First-principles data

## trigonal Al3IrPt4 (space group P3m1)
DFT (PBEsol) results
DOS near EF (about ±0.2 eV): 0.507 states/eV per atom

## HgCd3S3Se (space group P3m1)
optB88-vdW results
K0: 51 GPa

## orthorhombic ordered PtSi0.5Ge0.5 (space group Pmc21)
DFT (PBE) results
unit-cell parameter a: 3.690 Å
b-axis length: 6.102 Å
length of lattice vector c: 5.741 Å
ρ_calc: 12.61 g cm⁻³
mean nearest-neighbour distance: 2.449 Å
shortest Pt nearest-neighbour distance: 2.404 Å

## orthorhombic Cs2Pd3Se4 (space group Fddd)
DFT (PBEsol) results
ρ_calc: 5.888 g cm⁻³
mean nearest-neighbour distance: 2.740 Å
unit-cell parameter a: 6.408 Å
b-axis length: 11.19 Å
length of lattice vector c: 28.34 Å
mean bond length between the Cs site and its 17 nearest neighbours: 3.894 Å

## monoclinic Br2LiN2Sc (space group P21/c)
PET-MAD-S 1.6 (machine-learned potential) results
G_Hill: 14.72 GPa
Young's modulus (Voigt–Reuss–Hill average): 39.07 GPa

## trigonal AsBiGa2 (space group P3m1), under uniaxial strain of +1% in the [1-100] direction
DFT (PBE) results
average strain perpendicular to the loading direction: -0.292 %

## Si5Ge2CSn2 (space group Imm2), at 3 GPa
DFT (PBEsol) results
longest Ge bond length in the first coordination shell: 2.405 Å
(V − V0)/V0: -3.303 %

## LiLaW2O8 (space group I-4)
DFT (PBEsol) results
unit-cell parameter a: 5.297 Å
length of lattice vector c: 11.26 Å
ρ_calc: 6.745 g cm⁻³
mean nearest-neighbour distance: 1.907 Å
shortest W nearest-neighbour distance: 1.799 Å
longest W bond length in the first coordination shell: 1.804 Å

## hexagonal YZr (space group P-6m2)
PBE+SOC results
DOS near EF (about ±0.2 eV): 1.500 states/eV per atom
average vF: 2.537 10⁵ m/s

## HfZr2MoB8 (space group Pmmm)
DFT (PBEsol) results
DOS near EF (about ±0.4 eV): 0.246 states/eV per atom

## rhombohedral Co3Mn (space group R-3m), biaxial ε∥ = -1.5%, (0001) plane
SevenNet-0 (machine-learned potential) results
V/N: 10.0 Å^3/atom

## Ta5TiC6 (space group C2/m), -1.5% biaxial strain in the (001) plane
DFT (PBEsol) results
V/N: 10.6 Å^3/atom

## hexagonal Ag2O (space group P-3m1)
DFT (PBE) results
C13: 98.43 GPa
C33: 166.8 GPa
C44: 30.01 GPa
ν_VRH: 0.393
isotropic aggregate VP: 3.776 km/s
transverse acoustic velocity vT in polycrystalline form: 1.588 km/s

## rhombohedral Al2AsB2N3 (space group R3m)
DFT-LDA results
DOS near EF (about ±0.2 eV): 0.095 states/eV per atom

## ordered CuSe0.5Te0.5, 2D sheet
optB88-vdW results
calculated bandgap: 0.00 eV

## tetragonal Au3Fe2 (space group I4/mmm)
DFT (PBE) results
DOS near EF (about ±0.2 eV): 0.746 states/eV per atom
largest local magnetic moment (spin contribution): 2.939 μ_B

## trigonal BiGeSb3Se7 (space group P3m1)
rVV10 results
remark: doubtful: the gap is so narrow that the bands may be crossed or inverted
calculated bandgap: 0.02 eV

## LiYTe2 (space group R-3m)
DFT-LDA results
reciprocal of the direction-averaged inverse hole effective mass: 0.410 m₀
G_Hill: 24.68 GPa
Young's modulus (Voigt–Reuss–Hill average): 61.38 GPa
C11: 81.38 GPa
C12: 22.20 GPa

## trigonal GaN2Y (space group P-3m1)
PET-OMat-S (machine-learned potential) results
lowest Γ-point phonon frequency excluding acoustic modes (imaginary reported as negative): -253.2 1/cm

## orthorhombic MnPdS2 (space group Pmm2)
PET-OMat-S (machine-learned potential) results
remark: not the ground state; without LO-TO splitting
highest Γ-point phonon frequency: 362 1/cm

## monoclinic NbO8Ti3 (space group P2/m), biaxial ε∥ = +0.5%, (010) plane
DFT (PBEsol) results
longest Ti bond length in the first coordination shell: 2.018 Å
perpendicular strain ε⊥ along the (010) normal: -0.353 %

## cubic Li3Te3Tl (space group Pm-3m), biaxial ε∥ = +1%, (111) plane
r2SCAN meta-GGA results
DOS near EF (about ±0.2 eV): 0.408 states/eV per atom

## monoclinic NbS2Se2Sn (space group Cm)
PBE+D3(BJ) results
E_f: -0.54 eV atom⁻¹

## monoclinic Au2CuIS3Te (space group Cm)
WC results
calculated bandgap: 0.55 eV

## orthorhombic NiSiTi (space group Pnma), biaxial ε∥ = -1.5%, (001) plane
CHGNet 0.3.0 (machine-learned potential) results
V/N: 13.2 Å^3/atom
lab value: unstrained NiSiTi (Pnma): volume = 13.19 Å³/atom (diffraction)

## rhombohedral Ge5Si9 (space group R3m), biaxial ε∥ = +1.5%, (10-10) plane
MACE-MPA-0 (machine-learned potential) results
V/N: 21.8 Å^3/atom

## monoclinic Cd6Hg2MgTe10Zn (space group Pm), biaxial ε∥ = +2%, (001) plane
DFT (PBE) results
remark: doubtful: the gap is so narrow that the bands may be inverted
reciprocal of the direction-averaged inverse hole effective mass: 0.425 m₀

## IrCo2 (space group P3m1), at 3 GPa
DFT (PBE) results
unit-cell parameter a: 2.634 Å
length of lattice vector c: 12.23 Å
ρ_calc: 14.02 g cm⁻³
mean nearest-neighbour distance: 2.516 Å
shortest Ir nearest-neighbour distance: 2.578 Å
longest Ir bond length in the first coordination shell: 2.634 Å

## WZrSe4 (space group P-6m2)
GFN1-xTB (tight binding) results
C33: 70.93 GPa
C44: 6.06 GPa
ν_VRH: 0.323

## hexagonal BeKSb (space group P63/mmc)
LAK results
calculated bandgap: 1.23 eV

## tetragonal ordered Si0.75Sn0.25 (space group P-4m2), biaxially strained by +1.6% in the (001) plane, cell otherwise fixed
MACE-MPA-0 (machine-learned potential) results
strain energy: 5.927 meV per atom
avg. in-plane stress (+ = tension): 2.378 GPa

## MoCoAl10 (space group R-3)
EAM (force field) results
remark: doubtful: it relaxed to a cell whose proportions differ from the given one's by over 8%
V/N: 16.3 Å^3/atom